{"compound": "Al2GaP3", "space_group": "P3m1", "method": "DFT (PBEsol)", "theoretical band gap [eV]": 1.43}
{"compound": "hexagonal ReB2", "space_group": "P63/mmc", "method": "PET-OMAD-S (machine-learned potential)", "remark": "without LO-TO splitting", "top optical phonon [cm-1]": 766}
{"compound": "rock salt SeSr", "system": "under an applied pressure of 6 GPa", "method": "PBE0", "theoretical smallest direct gap [eV]": 4.511, "measured": "SeSr (Fm-3m) at ambient pressure: smallest direct gap 4.47 eV (single crystal, optical spectra)"}
{"compound": "zinc blende InP", "system": "under an applied pressure of 2 GPa", "method": "DFT (PBEsol)", "theoretical band gap [eV]": 0.70, "measured": "InP (F-43m) at ambient pressure: band gap 1.3 eV (300 K)"}